First-principles data

| Compound | Space group | Case | Method | Volume per atom [Å³/atom] | experimental value |
|---|---|---|---|---|---|
| K1 La1 S1 Te1 | R3m, #160 | - | r2SCAN | 33.8 | - |
| O4 Zn2 Zr1 | Imma, #74 | - | SevenNet-l3i5+D3(BJ) (machine-learned potential) | 12.1 | - |
| Ni1 Pd5 | P-62m, #189 | - | HSE06 | 14.6 | - |
| MgCd3S4 | R3m | - | HISS | 24.4 | - |
| ZnGePAs | R3m | at 1 GPa | PBEsol | 20.8 | - |
| Ag2 S1 Se2 Sn1 | Cmc2₁, #36 | - | r2SCAN | 26.6 | - |
| In1 V3 | Pm-3n, #223 | - | r2SCAN | 15.2 | - |
| cubic titanium disulphide | Fd-3m, #227 | - | r2SCAN | 19.7 | TiS2 (C2/m): volume 39.12 Å³/atom (diffraction) |
| Al2 Ga3 In1 N6 | P3m1, #156 | - | PBEsol | 11.7 | - |
| HfTiNbSe6 | R3 | - | rev-vdW-DF2 | 22.9 | - |
| Sb₂O₃ (antimony sesquioxide) | P31c, #159 | - | PBEsol | 14.7 | Sb2O3 (Fd-3m): volume 17.17 Å³/atom (diffraction) |
| Ba1 Rh2 Sn1 | R-3m, #166 | - | HSE06 | 24.7 | - |
| CdO (cadmium monoxide) | I4/m, #87 | uniaxial strain ∥ [100]: +2.4% | HSE06 | 19.4 | unstrained CdO (Fm-3m): volume 12.95 Å³/atom (diffraction) |
| Al4 Ga1 N3 P2 | C2, #5 | - | PBEsol | 13.8 | - |
| Mo2 V3 | Fmmm, #69 | - | HSEsol | 13.6 | - |
| Pb6 S5 Te1 | C2/m, #12 | - | B1WC | 26.8 | - |